Calculated properties

Al2SSe2 (space group I41md), on the lattice of Ga2SSe2 by r2SCAN0 -> computed band gap 4.55 eV
Cs3BS2O (space group Pm) by DFT-LDA -> computed band gap 1.29 eV
LiCdInSe3 (space group Cm), +1.2% (001) biaxial strain by MN15-L -> computed band gap 1.66 eV
TiAgBr6 (space group P-1) by mBEEF -> computed band gap 0.00 eV
Cu4As (space group I4/m), -1.2% uniaxial strain along [110] by hybrid DFT (HSE06) -> computed band gap 0.00 eV
MgZn5Se6 (space group P3m1), cell parameters taken from MgZn5S6 by evGW@r2SCAN -> computed band gap 3.84 eV
Sr3CaBr8 (space group I4/mmm) by GW (G₀W₀@r2SCAN) -> computed band gap 6.30 eV
RbC2N2Br (space group C2/m), -2.25% biaxial strain in the (001) plane, other dimensions held by evGW@r2SCAN -> computed band gap 9.18 eV
HfAu6Ga (space group P4/mmm) by hybrid DFT (HSE06) -> computed band gap 0.00 eV
half-Heusler ZrCoAs, -1.2% (001) biaxial strain by SCAN0 -> computed band gap 2.75 eV
ScNbO4 (space group C2/m), +2.4% (001) biaxial strain by GW (G₀W₀@PBEsol) -> computed band gap 5.02 eV [measured: ScNbO4 (P2/c): optical gap 4.8 eV (from a fit with excitons, not a Tauc plot, at room temperature, by diffuse reflectance, on a powder)]
YSc2InN4 (space group I-4m2), -2.4% (001) biaxial strain by hybrid DFT (HSE06) -> computed band gap 1.68 eV
Ti2NbC2Si (space group P-6m2) by hybrid DFT (HSE06) -> computed band gap 0.00 eV
Mg2Zn3O5 (space group I4/mmm), +1% (001) biaxial strain by hybrid DFT (HSE06) -> computed band gap 3.35 eV [measured: Zn0.6Mg0.4O (alloy, wurtzite, P63mc): optical gap 4.35 eV (film, 298 K, direct-gap plot, excitonic edge, barrier layer, optical transmittance)]
HfPtSi (space group Pnma) by MGGAC -> computed band gap 0.00 eV
Ca2NCl (space group R-3m) by optB88-vdW -> computed band gap 2.35 eV
CsNaO (space group P4/nmm) by DFT (r2SCAN) -> computed band gap 2.38 eV
ScMgAl (space group Imma) by hybrid DFT (HSE06) -> computed band gap 0.00 eV
Ga2Al3N5 (space group R3m) by DFT (r2SCAN) -> computed band gap 3.39 eV [measured: Al0.6Ga0.4N (alloy, wurtzite, P63mc): band gap 4.72 eV (film, 295 K, optical transmission)]
BaSrLa4Cd2O10 (space group I422) by r2SCAN+D3(BJ)-ATM -> computed band gap 3.38 eV
SrZrPd2 (space group P4/mmm), -1.5% biaxial strain parallel to (001), zero out-of-plane strain by PBEsol+SOC -> computed band gap 0.00 eV
CaAuF5 (space group P-1), +1% biaxial strain parallel to (001), zero out-of-plane strain by hybrid DFT (HSE06) -> computed band gap 4.51 eV
Ca3SiO (space group Imma) by HLE16 -> computed band gap 0.37 eV [measured: band gap 0.87 eV (powder, diffuse reflectance)]
Sr4SeS2Te (space group Pmmm) by hybrid DFT (HSE06) (remark: doubtful: two programs disagree under PBEsol) -> computed band gap 2.87 eV